Simulation summary

TlGaSSe, free-standing 2D crystal | PET-MAD-S 1.6 (machine-learned potential) | mean in-plane Young's modulus of the sheet: 50.95 N/m
hexagonal Al2SeS (P-6m2), under biaxial strain of +0.8% in the (0001) plane | PBE+D3(BJ) | lattice constant a: 3.665 Å | lattice constant c: 15.96 Å | density: 2.950 g/cm³ | mean distance to the nearest neighbour: 2.390 Å | shortest distance from Al to its first shell of neighbours: 2.345 Å | longest distance from Al to its first shell of neighbours: 2.569 Å
hexagonal titanium orthosilicate (P-6m2), under uniaxial strain of +3% in the [1-100] direction | GW (G0W0@PBE) | computed band gap: 7.08 eV
tetragonal PbSi2Ge3 (I-4m2) | GGA-PBEsol (remark: doubtful) | density of states within about 0.2 eV of the Fermi level: 0.089 states/eV per atom
trigonal GaAlN2 (P3m1), under 2.5 GPa | GGA-PBEsol | volume: 10.8 Å³/atom
Sr2AlSbO6 (Fm-3m), +0.75% uniaxial strain along [110] | HSE06@PBE | computed band gap: 3.58 eV
rhombohedral Fe2Co4InAl (R-3m), under biaxial strain of +3.6% in the (0001) plane | LDA (remark: doubtful) | density of states within about 0.2 eV of the Fermi level: 0.392 states/eV per atom | spin polarisation near the Fermi level: 6.20 %
SnSiO4 (P2), +2% biaxial strain in the (001) plane, other dimensions held | rigid-ion Morse (force field) | energy relative to the unstrained cell: 1.165 meV/atom | mean in-plane stress, positive in tension: 0.531 GPa
Hf3TiO8 (Immm) | GGA-PBEsol | volume: 11.8 Å³/atom
orthorhombic Ru3IrO8 (Cmmm), under biaxial strain of -2% in the (010) plane | LAK | computed band gap: 0.00 eV
cubic LiAg3Cl4 (P-43m), under biaxial strain of -3% in the (001) plane | GFN1-xTB (tight binding) | volume: 24.3 Å³/atom
SnGeTe2 (P2/m), P4/mmm order | GGA-PBEsol | volume: 28.6 Å³/atom
tetragonal RbAgCuBr4 (P42/mmc), under biaxial strain of -2% in the (100) plane | RPBE | density of states within about 0.4 eV of the Fermi level: 0.301 states/eV per atom | energy relative to the unstrained cell: 1.833 meV/atom | mean in-plane stress, positive in tension: -0.462 GPa
cubic zinc indium selenide (Fd-3m) | PBE+D4 (remark: doubtful: so small a gap may close between the k-points) | computed band gap: 0.09 eV; vs measured: ZnIn2Se4 (phase not stated): band gap 1.82 eV (single crystal, photoelectric measurements)
antifluorite dilithium sulfide (Fm-3m) | GW (G0W0@PBEsol) | computed band gap: 5.04 eV
trigonal TiWC (P3m1) | SevenNet-0 (machine-learned potential) | formation energy: -0.56 eV/atom
TiSn3S7Se (P3m1) | LDA (remark: doubtful: the gap is so narrow that the bands may be crossed or inverted) | computed band gap: 0.14 eV
BiSbTe3, free-standing 2D crystal | GGA-PBE | mean electron effective mass: 0.09 m_e
hexagonal CoPd (P-6m2) | revPBE | net magnetic moment: 1.11 μB/atom; vs measured: CoPd (Fm-3m): saturation moment per atom 1.16 μB (extrapolated to 0 K and infinite field, magnetic induction)
KLaRu2O6 (Amm2), +4.5% biaxial strain in the (001) plane | rev-vdW-DF2 | volume: 13.0 Å³/atom
W5Ge4Si6 (Cm) | MACE-MPA-0 (machine-learned potential) | formation energy: -0.18 eV/atom
PtPb3P2 (P1) | GGA-PBE | formation energy: 0.00 eV/atom
orthorhombic GaAl3As4 (Amm2), under biaxial strain of +2.4% in the (100) plane | PET-MAD-S 1.6 (machine-learned potential) | volume: 23.7 Å³/atom
monoclinic InGa3O6 (Cm) | GGA-PBEsol | computed smallest direct gap: 1.597 eV; vs measured: In0.5Ga1.5O3 (alloy, monoclinic beta-Ga2O3 type (dominant), C2/m): band gap 4.55 eV (film)